| Crystal | Space group | Case | Functional | Remark | Theoretical energy gap [eV] | observed |
|---|---|---|---|---|---|---|
| K3SbO3 | I-43m | - | GGA-PBEsol | - | 3.02 | - |
| ordered Ge1.5Si1.5N4 | P-6, no. 174 | +2% uniaxial strain along [0001] | HSE06@PBE | - | 4.19 | - |
| AlGa5Sb6 | P31m, no. 157 | - | SCAN | - | 0.18 | - |
| MoTe2 | - | isolated sheet, +1.5% biaxial strain in its plane | GLLB-SC | - | 1.36 | - |
| Zn6SSe5 | P3m1 | - | GGA-PBEsol | - | 1.31 | - |
| InB2N2Sb | P3m1, no. 156 | at 3 GPa | LDA | - | 0.00 | - |
| LiYOSe | P3m1, no. 156 | - | LDA | - | 1.29 | - |
| L12 Co3Ta | - | +1.5% biaxial strain in the (110) plane | BLYP | - | 0.00 | - |
| 1T-TaS2 | - | +1% uniaxial strain along [1-100], other dimensions held | PBE+D3(BJ) | - | 0.00 | - |
| ordered ZnS0.75Se0.25 | P3m1, no. 156 | - | HSE06@PBE | - | 2.73 | - |
| ordered Cd0.5Zn0.5Te | P3m1, no. 156 | +3% biaxial strain in the (0001) plane, other dimensions held | HSE | - | 1.54 | - |
| double perovskite MoVSr2O6 | - | - | LAK | not the ground state; doubtful | 0.00 | - |
| Zn3K2P2I2 | Ima2, no. 46 | - | mBJ | - | 3.25 | - |
| GeBi4Te7 | P-3m1, no. 164 | - | HSE06@PBE | - | 0.68 | band gap 0.21 eV (powder, temperature dependence of resistivity in the intrinsic region) |
| Cd3BN3 | P4/mmm, no. 123 | - | WC | - | 0.00 | - |
| ordered SrZr0.5Ti0.5O3 | P4/mmm, no. 123 | - | GGA-PBE | - | 2.35 | - |